## BiMg₂O₆Ta [R3, no. 146], (101̄1) surface
DFT (r2SCAN) results
surface energy γ: 1.05 J/m2

## CaCu5-type lanthanum pentanickel [P6/mmm, no. 191]
DFT (r2SCAN) results
bulk modulus B0: 147 GPa
measured: bulk modulus 137.4 GPa (ultrasound)

## Mn₂Si₈VW [Pmmm, no. 47]
DFT (r2SCAN) results
bulk modulus B0: 201 GPa

## K2MnAs2O7 [P-421m], neutral O vacancy, O-rich
r2SCAN+U results
E_f: 2.13 eV

## BeGa₃Ta₂Zr₃ [P6₃/mcm, no. 193]
DFT-PBEsol results
E_form: -0.43 eV atom⁻¹

## Ge₂NiY [Cmcm, no. 63], (1 3 1) surface
RPBE results
RPBE adsorption energy of H: 0.02 eV

## AgHg₂InSe₄ [Cm, no. 8]
r2SCAN+rVV10 results
E_form: -0.35 eV atom⁻¹

## B₇MoSiTi₃ [Cmcm, no. 63], element: Si
DFT (r2SCAN) results
γ (most stable face and termination): 1.73 J/m2
work function Φ for the most stable facet and termination: 4.70 eV
exposed Si fraction on the most stable surface (top view): 41 %

## Al₅GaO₉ [P3̄, no. 147], Clᵢ defect
r2SCAN, against HSE06's band edges results
EC − ED: 3.59 eV
EA − EV: 3.57 eV
depth of the defect's deepest level from the nearer band edge: 3.57 eV

## NiAs-type manganese bismuth, (213̄0) surface
r2SCAN+rVV10 results
surface energy γ: 0.90 J/m2

## Nb₄O₅ [P4₂/nmc, no. 137]
DFT (r2SCAN) results
maximum on-site magnetic moment: 0.17 Bohr magnetons
Js: 0.00 T
energy of the lowest non-ferromagnetic order relative to the ferromagnetic state: -13.5 meV per magnetic atom

## Zn(SH)2 [Fdd2]
hybrid DFT (HSE06) results
net magnetization: 0.00 μB/atom

## H₂O₂Zn₂ [Cmc2₁, no. 36], (0 1 0) surface
DFT (r2SCAN) results
ionisation energy: 6.50 eV

## Bi₂C₄O₆ [C2/m, no. 12]
the RPA on parting layers (on PBEsol's orbitals, with r2SCAN+rVV10's spacing and relaxation) results
ACFDT-RPA exfoliation energy E_exf: 28.0 meV Å⁻²

## CaNaO₅Re [P4/nmm, no. 129]
hybrid DFT (HSE06) results
calculated VBM–CBM gap: 3.23 eV

## MnO₁₆Ti₇ [P1̄, no. 2]
DFT (r2SCAN) results
E_form: -3.14 eV atom⁻¹